DFT results

We ran DFT-LDA on a CaBi2(001) slab (Cmcm, no. 63) (9.0 Å film) and found that its vacuum work function is 3.94 eV.

We ran DFT (PBE) on a TiAlAs(010) slab (Fdd2, no. 43) (4.4 Å film) and found that its vacuum work function is 3.93 eV.

When a TiWNi4(100) slab (C2/m, no. 12) (3.9 Å film) is calculated with WC, the vacuum work function is 4.33 eV.

We ran DFT (PBEsol) on a TiNbC(11-20) slab (P3m1, no. 156) (4.6 Å film) and found that its vacuum work function is 3.52 eV.

We ran DFT (PBEsol) on a HfMoN2(11-20) slab (P-6m2, no. 187) (7.4 Å film) and found that its vacuum work function is 3.96 eV.

We ran WC on an AgAl(11-20) slab (R-3m, no. 166) (5.8 Å film) and found that its vacuum work function is 3.86 eV.

When a TlSe(10-10) slab (P63/mmc, no. 194) (9.0 Å film) is calculated with PBE+D3(BJ), the vacuum work function is 4.78 eV.

We ran DFT-LDA on the (001) surface of rock-salt TiC (Fm-3m) (6.5 Å film) and found that its vacuum work function is 4.87 eV. In experiments on the (001) surface of TiC (Fm-3m), the work function is 3.8 eV ((001) face, experiment quoted from Oshima et al.).

When the (100) surface of SrFe2O3 (Cmmm) (3.8 Å film) is calculated with DFT (PBEsol), the vacuum work function is 3.35 eV.

When a HfNb2CN2(10-10) slab (P-3m1, no. 164) (5.5 Å film) is calculated with vdW-DF-C09, the vacuum work function is 3.95 eV.

When the (001) surface of Hf2TaC3 (I4/mmm) (13.6 Å film) is calculated with DFT (PBE), the vacuum work function is 3.48 eV.

When a Cu2Al3(10-11) slab (R-3m, no. 166) (4.9 Å film) is calculated with r2SCAN meta-GGA, the vacuum work function is 4.28 eV.

We ran DFT (PBEsol) on a vanadium-for-tungsten substitution in a sheet of WS2 (under +0.5% of biaxial strain in its plane, 25% V) and found that its vacuum work function is 5.77 eV.

When a TiGeSb(100) slab (P4/nmm, no. 129) (5.5 Å film) is calculated with DFT (PBE), the vacuum work function is 4.34 eV.

When the (010) surface of TiIrO4 (Cmmm) (13.0 Å film) is calculated with PW91, the vacuum work function is 6.15 eV.

We ran DFT (PBEsol) on a Ca2N(11-20) slab (R-3m, no. 166) (8.9 Å film) and found that its vacuum work function is 2.36 eV. As measured, Ca2N (R-3m) has a work function of 3.5 eV (photoemission).

We ran r2SCAN meta-GGA on a NaCl-type ThN(001) slab (12.8 Å film) and found that its vacuum work function is 2.05 eV. Experimentally, ThN (Fm-3m) has a work function of 3.1 eV.

We ran DFT (PBE) on a ZrTaC2(11-20) slab (R-3m, no. 166) (4.8 Å film) and found that its vacuum work function is 3.79 eV.

We ran DFT-LDA on a cubic ZrC(001) slab (11.8 Å film) and found that its vacuum work function is 4.20 eV. As measured, ZrC (Fm-3m) has a work function of 3.8 eV.

When the (100) surface of CoNiGeSi (P21) (9.2 Å film) is calculated with DFT (PBEsol), the vacuum work function is 4.75 eV.

We ran DFT (PBEsol) on the (11-20) surface of Ta2Nb2C3 (R3m) (4.7 Å film) and found that its vacuum work function is 3.92 eV.

We ran revPBE on the (100) surface of TiNbO4 (I-4m2) (7.8 Å film) and found that its vacuum work function is 3.54 eV.

We ran DFT (PBEsol) on a SrYCoO4(100) slab (I4mm, no. 107) (5.5 Å film) and found that its vacuum work function is 3.38 eV.

When a CdAl5(001) slab (P2/m, no. 10) (21.6 Å film) is calculated with DFT (PBE), the vacuum work function is 4.05 eV.

When a free-standing 2D crystal of Fe2PCl (P4mm, no. 99) (2 layers) is calculated with rev-vdW-DF2 (remark: doubtful), the vacuum work function is 5.60 eV.

We ran r2SCAN meta-GGA on a löllingite-type RuAs2(100) slab (11.0 Å film) and found that its vacuum work function is 4.89 eV.

When the (110) surface of RuFe2Ni (P4/mmm) (4.2 Å film) is calculated with DFT (PBE), the vacuum work function is 4.70 eV.

We ran PBE+D3(BJ) on a free-standing 2D crystal of 1T-TiSe2 (4 layers) and found that its vacuum work function is 5.34 eV.

When the (110) surface of tetragonal LaC2 (I4/mmm) (5.5 Å film) is calculated with DFT (PBE), the vacuum work function is 2.10 eV.

When a hcp Ti(11-20) slab (5.8 Å film) is calculated with DFT (PBEsol), the vacuum work function is 3.23 eV. In the lab, Ti (P63/mmc) shows a work function of 4.33 eV (approximate).

When a MnP-type NiSi(001) slab (11.2 Å film) is calculated with optB88-vdW, the vacuum work function is 4.52 eV. Experiment gives NiSi (Pnma) a work function of 4.82 eV.

When a germanium-for-aluminum substitution in a sheet of AlPN2 (25% Ge) is calculated with PBE+D3(BJ) (remark: doubtful), the vacuum work function is 4.37 eV.